DFT results

Compound	Space group	System	observed	Functional	V/N [Å3/atom]
BiV6Sb	No. 187	(11-20)-plane biaxial strain: +3%	-	PBE	17
HgCd2S3	No. 156	-	-	Stillinger-Weber (force field)	25
Ga2ZnS4	No. 121	-	-	PET-OMAD-S+D3(BJ) (machine-learned potential)	19
YHf2Zr	P-6m2	at 0.5 GPa	-	vdW-DF-C09	23
Sc2Ge2Te5	No. 164	ε_[1-100] = -0.5%, uniaxial	-	rev-vdW-DF2	28
Ga2TeSe	No. 160	-	-	LDA	26
SnCu3	No. 59	P = 6 GPa	SnCu3 (Pmmn) at ambient pressure: volume 14.05 Å³/atom (diffraction)	PBE	14
SnGe2O6	No. 5	(001)-plane biaxial strain: -1.2%	-	PET-OMat-S (machine-learned potential)	15
AlYSc2O6	No. 187	-	-	SevenNet-l3i5 (machine-learned potential)	13
HfZr2Ta3N6	Pmm2	+0.5% biaxial strain in the (010) plane	-	PET-MAD-S 1.6 (machine-learned potential)	11
ferroelectric LiNbO3	R3c	+3% biaxial strain in the (11-20) plane	unstrained LiNbO3 (R3c): volume 10.61 Å³/atom (293 K, diffraction)	PBEsol	11
SnGeSb4Te8	No. 166	ε_[11-20] = +0.8%, uniaxial	-	rVV10	33
Cu4MgS5	No. 160	-	-	PBE	19
orthorhombic tridymite (SiO2)	No. 20	-	volume 15.08 Å³/atom (diffraction)	PBE	16
Pt2W	No. 71	-	-	vdW-DF-cx	15
SnRuPb2O6	No. 12	-	-	MACE-MPA-0 (machine-learned potential)	13